{"compound": "Y2CdP2Br2", "space_group": "R3m, #160", "system": "+1.5% equibiaxial strain in (0001)", "method": "PET-MAD-S 1.6 (machine-learned potential)", "volume per atom [Å³/atom]": 29.9}
{"compound": "Ti3Mo3Si5", "space_group": "Cm, #8", "system": "P = 3 GPa", "method": "revTPSS", "volume per atom [Å³/atom]": 15.1}
{"compound": "B11 TiAu", "space_group": "P4/nmm, #129", "method": "PBEsol", "volume per atom [Å³/atom]": 16.4, "experiment": "TiAu (Pm-3m): volume = 17.23 Å³/atom (diffraction)"}
{"compound": "Li3SrGaTe4", "space_group": "P-43m, #215", "method": "PBEsol", "volume per atom [Å³/atom]": 30.8}
{"compound": "titania-II", "method": "PET-MAD-S 1.6+D3(BJ) (machine-learned potential)", "volume per atom [Å³/atom]": 10.1, "experiment": "TiO2 (P42/mnm): volume = 10.41 Å³/atom (diffraction)"}
{"compound": "ordered In0.4Ga0.6P", "space_group": "I-4m2, #119", "method": "PET-OMat-S (machine-learned potential)", "volume per atom [Å³/atom]": 23.0}
{"compound": "VTaNbC3", "space_group": "P-3m1, #164", "system": "P-3m1 site ordering, fraction of unlike pairs = 0%", "method": "PET-MAD-S 1.6 (machine-learned potential)", "volume per atom [Å³/atom]": 10.5}
{"compound": "Ru2Ni", "space_group": "Fm-3m", "method": "r2SCAN", "volume per atom [Å³/atom]": 14.3}
{"compound": "rock-salt sodium fluoride", "space_group": "Fm-3m, #225", "method": "PET-MAD-S 1.6 (machine-learned potential)", "volume per atom [Å³/atom]": 12.1, "experiment": "volume = 12.44 Å³/atom (303 K, diffraction)"}
{"compound": "Y2In3N5", "space_group": "R-3m, #166", "method": "PBEsol", "volume per atom [Å³/atom]": 13.2}
{"compound": "Ba4PdO6", "space_group": "R-3c, #167", "system": "+1.6% equibiaxial strain in (10-10)", "method": "LAK", "volume per atom [Å³/atom]": 18.4}
{"compound": "ordered In0.5Ga0.5N", "space_group": "P-4m2, #115", "method": "r2SCAN", "volume per atom [Å³/atom]": 13.4}
{"compound": "Sr6CN2S", "space_group": "P4/mmm, #123", "method": "PBEsol", "volume per atom [Å³/atom]": 24.5}
{"compound": "ZrCuHg2", "space_group": "F-43m, #216", "method": "PBE", "volume per atom [Å³/atom]": 19.2, "experiment": "volume = 21.07 Å³/atom (diffraction)"}
{"compound": "beta-MgPd3", "method": "AM05", "volume per atom [Å³/atom]": 14.8}
{"compound": "PbHgSSe", "space_group": "P4/mmm", "method": "LDA", "volume per atom [Å³/atom]": 23.4}
{"compound": "Ta3V", "space_group": "P2/m", "system": "+0.8% biaxial strain in the (001) plane", "method": "PET-OMAD-S (machine-learned potential)", "volume per atom [Å³/atom]": 16.7}
{"compound": "ordered GeSe0.5Te0.5", "space_group": "R-3m, #166", "method": "PBEsol", "volume per atom [Å³/atom]": 23.6}
{"compound": "TiSiC2", "space_group": "P3m1", "system": "-1.6% uniaxial strain along [11-20]", "method": "PBEsol", "volume per atom [Å³/atom]": 11.5}
{"compound": "2H-copper indium oxide", "space_group": "P6_3/mmc, #194", "system": "-0.8% equibiaxial strain in (11-20)", "method": "PBE", "volume per atom [Å³/atom]": 14.2, "experiment": "unstrained CuInO2 (R-3m): volume = 13.60 Å³/atom (diffraction)"}
{"compound": "ordered CuAl0.5Ga0.5O2", "space_group": "P-3m1, #164", "method": "r2SCAN", "volume per atom [Å³/atom]": 10.5}
{"compound": "K5Sr2Bi3", "space_group": "I4/mmm", "method": "LDA", "volume per atom [Å³/atom]": 40.2}
{"compound": "CdHg2S3", "space_group": "Imm2, #44", "method": "MACE-MPA-0 (machine-learned potential)", "volume per atom [Å³/atom]": 26.9}
{"compound": "LaYSc2O6", "space_group": "P4/mmm, #123", "method": "r2SCAN", "volume per atom [Å³/atom]": 13.0}
{"compound": "GeSi5", "space_group": "P3m1", "method": "GFN1-xTB (tight binding)", "volume per atom [Å³/atom]": 22.3}
{"compound": "Mo2As2O", "space_group": "R-3m, #166", "system": "uniaxial strain ε = +3% along [0001]", "method": "LAK", "volume per atom [Å³/atom]": 21.3}
{"compound": "Cs2CdPbBr6", "space_group": "P4/mmm, #123", "system": "+1.5% equibiaxial strain in (100)", "method": "r2SCAN", "volume per atom [Å³/atom]": 39.1}
{"compound": "Rb5Sr2As3", "space_group": "I4/mmm, #139", "method": "PBE", "volume per atom [Å³/atom]": 40.3}
{"compound": "indium", "space_group": "I4/mmm, #139", "method": "PBE+D3", "volume per atom [Å³/atom]": 26.7, "experiment": "volume = 26.02 Å³/atom (diffraction)"}
{"compound": "ordered Sn0.25Si0.75", "space_group": "P3, #143", "method": "PET-OMAD-S (machine-learned potential)", "volume per atom [Å³/atom]": 23.1}
{"compound": "WO2Cl", "space_group": "P4/mmm, #123", "method": "LDA", "volume per atom [Å³/atom]": 16.7}
{"compound": "dihafnium sulfide", "space_group": "P6_3/mmc, #194", "system": "-0.8% equibiaxial strain in (0001)", "method": "PBEsol", "volume per atom [Å³/atom]": 18.6}